Calculated properties

Within r2SCAN+rVV10, bismuth trioxide (Bi2O3) (space group P-42_1c) is found to have a V/N of 17 Å³/atom. In the lab, it shows a volume of 16.88 Å³/atom (diffraction).
Within HSE, PbHg3In2Te8 (space group P-4) is found to have a theoretical smallest direct gap of 0.24 eV.
zinc diiodide (ZnI2) (space group P-3m1) was studied in r2SCAN+rVV10, where its magnetization M equals 0.0 Bohr magnetons per atom.
Zn8PtTe7 (space group F-43m) was studied in r²SCAN, where its bulk modulus K equals 52 GPa.
Within RPBE, TiSiSb(001) (space group P4/nmm) (slab: large) is found to have an energy of oxygen adsorption with the revised Perdew–Burke–Ernzerhof (RPBE) functional of 0.09 eV.
Bi3GaO6 (space group Cmc2_1) was studied in r2SCAN+rVV10, where its calculated density equals 8.79 g/cm3, its energy above the convex hull of competing phases equals 58 meV/atom and its energy of cohesion equals 4.27 eV atom⁻¹.
Within r²SCAN, Rh2GaAl (space group Fm-3m) is found to have a bulk modulus K of 216 GPa.
Within r²SCAN, CsScO2 (space group R-3m) is found to have a V/N of 16 Å³/atom.
Hf2V2O9 (space group Cmce) was studied in r²SCAN, where its bulk modulus K equals 138 GPa.
Within r2SCAN+U, a neutral O vacancy (VO) in Li2Mg9HfW4O24 (space group R3) (O-rich conditions) is found to have a formation enthalpy of 5.9 eV.
Within r²SCAN, Li5Mn6O16 (space group R32) is found to have a maximum local magnetic moment of 2.34 Bohr magnetons, a magnetization of 0.66 T, an unsigned degree of spin polarisation at EF of 100 % and an energy of the lowest non-ferromagnetic order relative to the ferromagnetic state of 11 meV per magnetic atom.
The (110) surface of MnSn2O5 (space group Cmcm) was studied in r²SCAN, where its surface energy equals 0.8 J m⁻².